SrSc2Si3O10 (P21/m, No. 11)
functional: r2SCAN
atomic volume: 12 Å³/atom

FePdPt2O6 (Cmmm, No. 65)
functional: r2SCAN+U
atomic volume: 11 Å³/atom

InTaS2 (P-6m2, No. 187)
functional: r2SCAN
atomic volume: 21 Å³/atom

RbSm3F10 (Fm-3m)
functional: r2SCAN
atomic volume: 15 Å³/atom
measured: volume 14.89 Å³/atom (293 K, diffraction)

WNiP2 (P63/mmc)
functional: r2SCAN
atomic volume: 13 Å³/atom

MgNi2O3 (Immm, No. 71)
functional: r2SCAN+U
atomic volume: 9 Å³/atom

Cu2InAlSe3S (P1, No. 1)
functional: r2SCAN
atomic volume: 22 Å³/atom

CdRhF6 (R-3, No. 148)
functional: r2SCAN
atomic volume: 14 Å³/atom

BaTaS3 (P63/mmc, No. 194)
functional: r2SCAN
atomic volume: 24 Å³/atom
measured: volume 23.31 Å³/atom (diffraction)

Na3AlP2 (Ibam, No. 72)
functional: r2SCAN
atomic volume: 22 Å³/atom
measured: volume 22.63 Å³/atom (diffraction)

AlPS4 (P222, No. 16)
functional: r2SCAN+rVV10
atomic volume: 25 Å³/atom
measured: volume 23.99 Å³/atom (diffraction)

Ca2Mn2O5 (Pbam)
functional: r2SCAN+U
atomic volume: 11 Å³/atom

LiTiSi2O6 pyroxene
functional: r2SCAN+U
atomic volume: 11 Å³/atom

Cr5Ge3 (I4/mcm, No. 140)
functional: r2SCAN
atomic volume: 15 Å³/atom

Y2Ag2Se3S (Cm, No. 8)
functional: r2SCAN
atomic volume: 24 Å³/atom

HgZnTe2 (Pmn21, No. 31)
functional: r2SCAN+rVV10
atomic volume: 31 Å³/atom

N2O3 (P212121, No. 19)
functional: r2SCAN+rVV10
atomic volume: 13 Å³/atom
measured: volume 14.18 Å³/atom (diffraction)

rhombohedral Ni3Se2 (R32, No. 155)
functional: r2SCAN
atomic volume: 15 Å³/atom
measured: volume 15.21 Å³/atom (diffraction)

Tl2PtCl6 (Fm-3m, No. 225)
functional: r2SCAN+rVV10
atomic volume: 25 Å³/atom
measured: volume 25.79 Å³/atom (diffraction)

In2Al4O9 (P-3c1, No. 165)
functional: r2SCAN
atomic volume: 10 Å³/atom

Ag3VTe4 (P-43m, No. 215)
functional: r2SCAN+rVV10
atomic volume: 32 Å³/atom

Ti3B4 (Immm, No. 71)
functional: r2SCAN
atomic volume: 10 Å³/atom

Cu2InF6 (Pnnm)
functional: r2SCAN
atomic volume: 14 Å³/atom

SrLaMgNbO6 (I-4, No. 82)
functional: r2SCAN
atomic volume: 13 Å³/atom

Zr2NiAs2 (P63/mmc, No. 194)
functional: r2SCAN
atomic volume: 18 Å³/atom

VO2(B) (C2/m, No. 12)
functional: r2SCAN+U
atomic volume: 11 Å³/atom
measured: volume 11.42 Å³/atom (diffraction)

VP2O7 (P21, No. 4)
functional: r2SCAN+U
atomic volume: 13 Å³/atom
measured: volume 12.38 Å³/atom (diffraction)

B2 HfRu (Pm-3m, No. 221)
functional: r2SCAN
atomic volume: 17 Å³/atom
measured: volume 16.77 Å³/atom (diffraction)

SrSbSe2F (P4/nmm, No. 129)
functional: r2SCAN+rVV10
atomic volume: 24 Å³/atom

Sr(AsF6)F (P-1, No. 2)
functional: r2SCAN
atomic volume: 14 Å³/atom

cubic perovskite RbMgF3 (Pm-3m)
functional: r2SCAN
atomic volume: 13 Å³/atom

Zn2CrN3 (Cmc21, No. 36)
functional: r2SCAN
atomic volume: 11 Å³/atom